{"formula": "Bi8Te9", "sg": "#166", "case": "biaxially strained by +1% in the (0001) plane", "measured": "unstrained Bi8Te9 (R-3m): volume 34.02 Å³/atom (diffraction)", "xc": "GFN1-xTB (tight binding)", "volume per atom [Å3/atom]": 31.0}
{"formula": "AlIrCoTi", "sg": "#47", "xc": "DFT (PBEsol)", "formation energy [eV atom⁻¹]": -0.72}
{"formula": "InCuAl2O4", "sg": "P-6m2", "xc": "PET-OMAD-S (machine-learned potential)", "volume per atom [Å3/atom]": 10.9}
{"formula": "GaAlBa", "sg": "#187", "xc": "vdW-DF2", "bulk elastic modulus [GPa]": 31}
{"formula": "cobalt monophosphide (CoP)", "sg": "#225", "measured": "CoP (Pnma): volume 11.66 Å³/atom (diffraction)", "xc": "DFT (PBEsol)", "volume per atom [Å3/atom]": 12.0}
{"formula": "zinc-blende ZnSe", "sg": "#216", "case": "biaxially strained by +2.4% in the (001) plane", "measured": "unstrained ZnSe (F-43m): volume 22.76 Å³/atom (diffraction)", "xc": "DFT (PBEsol)", "volume per atom [Å3/atom]": 22.8}
{"formula": "Ge3N4", "sg": "I-43d", "measured": "Ge3N4 (phase not stated): formation enthalpy -15.1 kcal/mol, or -0.0935 eV/atom (298 K)", "xc": "DFT (PBEsol)", "formation energy [eV atom⁻¹]": -0.14}
{"formula": "Tm2Fe17B3", "sg": "R-3m", "xc": "DFT (PBE)", "a-axis length [Å]": 8.666, "c-axis lattice parameter [Å]": 12.50}